Computed values

When K4SnPb3Br12 (potassium tin lead bromide) in I4/m is calculated with MACE-MPA-0+D3(BJ) (machine-learned potential) (remark: without LO-TO splitting), the highest zone-center phonon frequency is 173 cm-1.
When monoclinic benzene (C6H6) (at 1.5 GPa) is calculated with rVV10 (remark: without LO-TO splitting), the highest zone-center phonon frequency is 3131 cm-1.
We ran PET-OMat-S (machine-learned potential) on W7Ni intermetallic in Im-3m (remark: without LO-TO splitting) and found that its highest zone-center phonon frequency is 218 cm-1.
When V2SiAs2S2 in P-6m2 is calculated with PET-MAD-S 1.6 (machine-learned potential) (remark: without LO-TO splitting), the highest zone-center phonon frequency is 641 cm-1.
We ran MACE-MPA-0 (machine-learned potential) on Mn2Ir4GaAl intermetallic in P4/mmm (remark: without LO-TO splitting) and found that its highest zone-center phonon frequency is 322 cm-1.
When Co6PdPt3Ni4 intermetallic in P1 is calculated with EAM (force field) (remark: without LO-TO splitting), the highest zone-center phonon frequency is 281 cm-1.
We ran MACE-MPA-0 (machine-learned potential) on Sc4NiAu2Ga intermetallic in R-3m (remark: without LO-TO splitting) and found that its highest zone-center phonon frequency is 198 cm-1.
When fluorite-type NiSi2 (-1.5% biaxial strain in the (001) plane) is calculated with WC (remark: without LO-TO splitting), the highest zone-center phonon frequency is 351 cm-1.
We ran r2SCAN on BaNiPb2 intermetallic in Cmcm (remark: without LO-TO splitting) and found that its highest zone-center phonon frequency is 177 cm-1.
We ran r2SCAN+rVV10 on Co4RhNi in P-6m2 (remark: without LO-TO splitting) and found that its highest zone-center phonon frequency is 310 cm-1.
We ran PET-OMat-S (machine-learned potential) on RbCoO2 (rubidium cobalt oxide) in P6_3/mmc (remark: without LO-TO splitting) and found that its highest zone-center phonon frequency is 551 cm-1.
When V5OsSi2 (vanadium osmium silicide) in P-4m2 is calculated with PBEsol (remark: without LO-TO splitting), the highest zone-center phonon frequency is 392 cm-1.
When TaAlSi (tantalum aluminum silicide) in P3_112 is calculated with PET-OMat-S (machine-learned potential) (remark: without LO-TO splitting), the highest zone-center phonon frequency is 382 cm-1.
When Hf2Zr2NbN5 (hafnium zirconium niobium nitride) in R-3m is calculated with PET-OMat-S (machine-learned potential) (remark: without LO-TO splitting), the highest zone-center phonon frequency is 531 cm-1.
We ran PBEsol on KIrSe2 in R-3m (remark: without LO-TO splitting) and found that its highest zone-center phonon frequency is 220 cm-1.
When Au2CuIn in Fm-3m is calculated with PET-MAD-S 1.6 (machine-learned potential) (remark: without LO-TO splitting), the highest zone-center phonon frequency is 136 cm-1.
When UCaO4 (uranium calcium oxide) in R-3m is calculated with r2SCAN (remark: without LO-TO splitting), the highest zone-center phonon frequency is 691 cm-1. Experiment gives it a highest zone-centre phonon of 696 cm⁻¹ (Raman spectroscopy).
We ran MACE-MPA-0 (machine-learned potential) on CoNi3PbGe (cobalt nickel lead germanide) in P3m1 (remark: without LO-TO splitting) and found that its highest zone-center phonon frequency is 246 cm-1.
When Ba5Bi2OS in P4/mmm is calculated with SevenNet-0+D3(BJ) (machine-learned potential) (remark: without LO-TO splitting), the highest zone-center phonon frequency is 262 cm-1.
When tetragonal CsO2 (-1.2% biaxial strain in the (001) plane) is calculated with PBEsol (remark: without LO-TO splitting), the highest zone-center phonon frequency is 1189 cm-1. When unstrained CsO2 (I4/mmm) is measured, the highest zone-centre phonon is 1134 cm⁻¹ (powder, 295 K, Raman).
We ran MACE-MPA-0+D3(BJ) (machine-learned potential) on Pb2SnTiO6 (lead tin titanium oxide) in Fm-3m (remark: without LO-TO splitting) and found that its highest zone-center phonon frequency is 772 cm-1.
When InYAl2N4 (indium yttrium aluminum nitride) in P3m1 (+3% biaxial strain in the (0001) plane) is calculated with PBEsol (remark: without LO-TO splitting), the highest zone-center phonon frequency is 748 cm-1.
When Mg2Co2Ge (magnesium cobalt germanide) in P4/mbm is calculated with PBEsol (remark: without LO-TO splitting), the highest zone-center phonon frequency is 338 cm-1.
We ran HSE06 on HfFe4Ag intermetallic in F-43m (remark: without LO-TO splitting) and found that its highest zone-center phonon frequency is 343 cm-1.
We ran PET-OMat-S (machine-learned potential) on BaLa2Pt in R-3m (remark: without LO-TO splitting) and found that its highest zone-center phonon frequency is 117 cm-1.
When Ba2SbSiAs in P2_1/m is calculated with PET-OMat-S (machine-learned potential) (remark: without LO-TO splitting), the highest zone-center phonon frequency is 356 cm-1.
When Li2GeBr4 in I4/mmm is calculated with PBEsol (remark: without LO-TO splitting), the highest zone-center phonon frequency is 370 cm-1.
When crystalline borazine (BNH2) (at 0.5 GPa) is calculated with rVV10 (remark: without LO-TO splitting), the highest zone-center phonon frequency is 3475 cm-1. In experiments on BNH2 (P43212) at ambient pressure, the highest zone-centre phonon is 3442 cm⁻¹ (105 K, ATR infrared spectroscopy).
We ran HSE06 on Ba6IrO (barium iridium oxide) in P-31m (remark: without LO-TO splitting) and found that its highest zone-center phonon frequency is 187 cm-1.
We ran PET-OMAD-S (machine-learned potential) on Pb3Sn3Se5Te in C2/m (remark: without LO-TO splitting) and found that its highest zone-center phonon frequency is 136 cm-1.
When CdMg2ZnTe4 in Pmm2 is calculated with PET-OMat-S (machine-learned potential) (remark: without LO-TO splitting), the highest zone-center phonon frequency is 253 cm-1.
We ran PET-OMat-S (machine-learned potential) on SrZn2Te3 in P-3m1 (remark: without LO-TO splitting) and found that its highest zone-center phonon frequency is 143 cm-1.